DFT results

Task: estimate the DFT-HSE06 result for triclinic Cs4Au2Cu2TeSe2S [P1, no. 1].
Answer: V/N 40.3 A^3/atom

Task: estimate the r2SCANh result for orthorhombic Zn3NiO4 [Cmmm, no. 65] (remark: not the ground state).
Answer: V/N 9.5 A^3/atom

Task: estimate the DFT-r2SCAN result for hexagonal Nb2RuAl3 [P63/mmc, no. 194].
Answer: V/N 15.5 A^3/atom

Task: estimate the PET-OMat-S (machine-learned potential) result for hexagonal Ti3AsSe3 [P63/m, no. 176].
Answer: V/N 22.0 A^3/atom

Q: What does MACE-MPA-0+D3(BJ) (machine-learned potential) give for orthorhombic CuAgHgSiSe2Te2 [Aem2, no. 39]?
A: The V/N is 26.5 A^3/atom.

Q: What does DFT-HSE06 give for trigonal LaYCu2O4 [P-3m1, no. 164]?
A: The V/N is 16.7 A^3/atom.

Q: What does DFT-r2SCAN give for Mg2TeS5 [C2/c]?
A: The V/N is 21.9 A^3/atom.

Task: estimate the DFT-r2SCAN result for BaCu2Si [Pmmn].
Answer: V/N 21.1 A^3/atom

In the lab, CsAgF3 (I4/mcm) shows a volume of 17.94 Å³/atom (diffraction).
Task: estimate the DFT (LDA) result for tetragonal CsAgF3 [I4/mcm, no. 140] (remark: doubtful).
Answer: V/N 16.1 A^3/atom

Task: estimate the PET-OMAD-S (machine-learned potential) result for monoclinic K4AuBr2Cl [P2/m, no. 10].
Answer: V/N 34.4 A^3/atom

Task: estimate the DFT-PBEsol result for monoclinic SrCa5SeTe5 [Cm, no. 8].
Answer: V/N 31.0 A^3/atom

Measurements on SrCaGe (Pnma) find a volume of 30.77 Å³/atom (diffraction).
Q: What does r2SCAN+D3(BJ) give for hexagonal SrCaGe [P-62m, no. 189]?
A: The V/N is 30.0 A^3/atom.

Task: estimate the PET-OMAD-S (machine-learned potential) result for tetragonal Ba2NiBiO6 [I4/mmm, no. 139].
Answer: V/N 13.5 A^3/atom

Task: estimate the DFT-r2SCAN result for tetragonal Y5Ag [P4/mmm, no. 123].
Answer: V/N 30.3 A^3/atom

Q: What does DFT-r2SCAN give for V11Ir [Immm]?
A: The V/N is 13.2 A^3/atom.

Q: What does r2SCAN+rVV10 give for monoclinic NbW2S4Te2 [Cm, no. 8]?
A: The V/N is 21.0 A^3/atom.

Task: estimate the DFT-PBEsol result for orthorhombic Mg6Zr3Sc5 [Amm2, no. 38].
Answer: V/N 22.6 A^3/atom

Q: What does DFT-HSE06 give for tetragonal Pb4STe2Se [I4/mmm, no. 139]?
A: The V/N is 31.4 A^3/atom.

Task: estimate the DFT-r2SCAN result for hexagonal CaPt6B2 [P6/mmm, no. 191].
Answer: V/N 16.3 A^3/atom

Q: What does DFT-PBEsol give for monoclinic Mo2Sn3Te10 [C2/m, no. 12]?
A: The V/N is 28.2 A^3/atom.

Q: What does DFT-PBEsol give for monoclinic IrCuO3 [C2/m, no. 12]?
A: The V/N is 11.2 A^3/atom.

Task: estimate the DFT-r2SCAN result for tetragonal LaRhGa4Ge2 [P4/mmm, no. 123].
Answer: V/N 19.0 A^3/atom

When AgInSe2 (I-42d) is measured, the volume is 27.27 Å³/atom (diffraction).
Q: What does DFT-PBEsol give for AgInSe2 [P3m1]?
A: The V/N is 27.5 A^3/atom.

When YTiO3 (Pnma) is measured, the volume is 11.47 Å³/atom (127 K, diffraction).
Q: What does MACE-MPA-0 (machine-learned potential) give for rhombohedral YTiO3 [R3c, no. 161]?
A: The V/N is 12.1 A^3/atom.

Task: estimate the DFT-r2SCAN result for Hf2TiMo9 [Immm].
Answer: V/N 16.4 A^3/atom

Task: estimate the PET-OMat-S (machine-learned potential) result for tetragonal ScTiCu4In2 [P4/mmm, no. 123].
Answer: V/N 16.7 A^3/atom

In the lab, YbAu3 (Pmmn) shows a volume of 18.70 Å³/atom (diffraction).
Task: estimate the MACE-MPA-0 (machine-learned potential) result for YbAu3 [Pmmn].
Answer: V/N 19.7 A^3/atom

Q: What does HSE06+D3 give for monoclinic LiH3SO [C2/m, no. 12]?
A: The V/N is 11.4 A^3/atom.

Q: What does DFT-PBEsol give for orthorhombic Ag2In3Bi [Fmm2, no. 42]?
A: The V/N is 22.9 A^3/atom.

Task: estimate the MACE-MPA-0 (machine-learned potential) result for orthorhombic VFe2Pd6 [Fmmm, no. 69].
Answer: V/N 14.5 A^3/atom

Task: estimate the rVV10 result for monoclinic Nb4GeSe8 [C2/m, no. 12].
Answer: V/N 22.5 A^3/atom

Q: What does rev-vdW-DF2 give for triclinic H6Cd2SeSBr6 [P1, no. 1]?
A: The V/N is 23.3 A^3/atom.